First-principles data

| Compound | Space group | Case | Functional | Remark | Result | experimental value |
|---|---|---|---|---|---|---|
| rhombohedral PbBi2TiO6 | R3 | neutral Li at an interstitial site, 30-atom cell, chemical potentials of the pure elements | DFT-PBE | doubtful: it includes the strain energy of another functional's geometry | formation enthalpy -0.39 eV | - |
| TiVO4 | Cmmm | (100) surface, 6.4 Å film | DFT-PBEsol | - | magnetization M 0.17 μB/atom | - |
| monoclinic ordered Ga0.6Al0.4P0.8As0.2 | Cm | (010) face, d_slab = 5.8 Å | DFT-PBE | doubtful: it includes the strain energy of another functional's geometry | E_surf 0.83 J/m^2 | - |
| SrAl4 | - | slab model of the (100) surface, slab thickness of about 11 Å | r2SCAN+rVV10 | - | mean density of states in a window of roughly ±0.2 eV centred on EF 0.327 states/eV per atom | - |
| W2MoS4Se2 | - | neutral S vacancy (site 2 of 4) in a sheet, periodic cell with 27 atoms | DFT-PBEsol | doubtful | ionization potential 5.77 eV | - |
| CuAu-ordered Al0.5Ga0.5N | P-4m2 | - | DFT-r2SCAN | - | mean electronic dielectric constant ε∞ 4.806 | Al0.5Ga0.5N (alloy, P63mc): electronic permittivity = 4.4 (film, in the basal plane, infrared ellipsometry) |
| rhombohedral ordered Ge1.5Si1.5N4 | R3 | Ga atom occupying a Si lattice site, substitution level 1/6 | PBE+D3(BJ) | doubtful: it includes the strain energy of another functional's geometry | energy of substitution 2.84 eV | - |
| trigonal Ta2W2CN3 | P3m1 | P atom occupying a N lattice site (next to 6 W), substitution level 1/12 | DFT-PBEsol | - | energy of substitution 1.57 eV | - |